Calculated properties

PET-OMAD-S (machine-learned potential) gives PbCdSe$_2$ in P4/mmm a heat of formation of -0.45 eV per atom. GGA-PBE gives RuGeO$_4$ in Cmmm a heat of formation of -1.21 eV per atom. GGA-PBE gives GeBiSbS$_4$ in I-4m2 a heat of formation of -0.19 eV per atom. GGA-PBE gives AuBi in P3m1 a heat of formation of 0.09 eV per atom. PET-OMAD-S (machine-learned potential) gives ordered Ga$_{0.5}$In$_{0.5}$N in P3m1 a heat of formation of -0.24 eV per atom. GGA-PBEsol gives NaLaRu$_2$O$_6$ in Fm-3m (remark: doubtful: it includes the strain energy of another functional's geometry) a heat of formation of -1.68 eV per atom. r²SCAN predicts that HfW2ZrSi4 in Pm has a heat of formation of -0.38 eV per atom. r²SCAN predicts that B$_3$AsSb$_2$ in I-4m2 has a heat of formation of 0.24 eV per atom. GGA-PBEsol gives Al$_4$PAs$_2$Sb in Pmm2 a heat of formation of -0.36 eV per atom. GGA-PBE gives ordered In$_{0.25}$Ga$_{0.75}$Sb in P-4m2 (remark: doubtful: it includes the strain energy of another functional's geometry) a heat of formation of -0.13 eV per atom. PET-OMat-S (machine-learned potential) predicts that Ag$_3$Cu$_3$Al$_2$ in Pmm2 has a heat of formation of -0.06 eV per atom. r²SCAN predicts that La$_2$ScInO$_6$ in P4/mmm has a heat of formation of -3.12 eV per atom. GGA-PBE gives TaMo$_2$ in I4/mmm a heat of formation of -0.17 eV per atom. MACE-MPA-0 (machine-learned potential) gives MgGeO$_2$ in P4/nmm (remark: doubtful: it includes the strain energy of another functional's geometry) a heat of formation of -1.82 eV per atom. optB88-vdW gives infinite-layer SrFeO2 in P4/mmm (spins ferromagnetic) a heat of formation of -2.34 eV per atom. GGA-PBE gives BaCoPtSn$_2$ in P4/nmm a heat of formation of -0.48 eV per atom. GGA-PBE gives Zr$_8$Mo$_4$CN$_3$ in P-3m1 (remark: doubtful: it includes the strain energy of another functional's geometry) a heat of formation of -0.55 eV per atom. GGA-PBEsol predicts that Pb$_2$SnTiO$_6$ in R3m has a heat of formation of -1.91 eV per atom. MACE-MPA-0 (machine-learned potential) predicts that kappa-Al$_2$O$_3$ has a heat of formation of -3.15 eV per atom. Experiment gives Al2O3 (Pna21) a formation enthalpy of -1666.5 kJ/mol (κ, 298 K). r2SCAN+rVV10 predicts that B$_3$N$_2$P in Amm2 (remark: doubtful: it includes the strain energy of another functional's geometry) has a heat of formation of -0.37 eV per atom. PET-OMAD-S+D3(BJ) (machine-learned potential) predicts that MgCdZnSe$_3$ in P3m1 has a heat of formation of -0.73 eV per atom. GGA-PBE gives TaVO$_5$ in Pm (remark: doubtful: it includes the strain energy of another functional's geometry) a heat of formation of -2.46 eV per atom. r²SCAN predicts that tongbaite (Cr$_3$C$_2$) (remark: doubtful: it includes the strain energy of another functional's geometry) has a heat of formation of -0.02 eV per atom. Measurements on it find a formation enthalpy of -87.8 kJ/mol, or -0.182 eV/atom (orthorhombic, 298 K). GGA-PBE gives ScLuTi$_2$O$_6$ in P-3m1 a heat of formation of -3.22 eV per atom. GGA-PBEsol predicts that Al$_2$AsN in Cm has a heat of formation of -0.78 eV per atom. LDA gives CdTi$_2$SnO$_6$ in R3 (remark: doubtful: it includes the strain energy of another functional's geometry) a heat of formation of -2.50 eV per atom. GGA-PBEsol predicts that TiZrCN in R3m has a heat of formation of -1.43 eV per atom. SevenNet-l3i5 (machine-learned potential) predicts that Sn$_2$CGe in R3m has a heat of formation of 0.40 eV per atom. rev-vdW-DF2 predicts that PbZnSe2 in P3m1 has a heat of formation of -0.48 eV per atom. revTPSS predicts that CoPt in Pm-3m has a heat of formation of 0.10 eV per atom. In the lab, CoPt (P4/mmm) shows a formation enthalpy of -25 kJ/mol (thermochemical compilation). GGA-PBEsol predicts that Bi$_2$FeAlO$_6$ in C2/m has a heat of formation of -1.67 eV per atom. MACE-MPA-0 (machine-learned potential) gives NiAgIn$_2$ in P2/m a heat of formation of -0.06 eV per atom.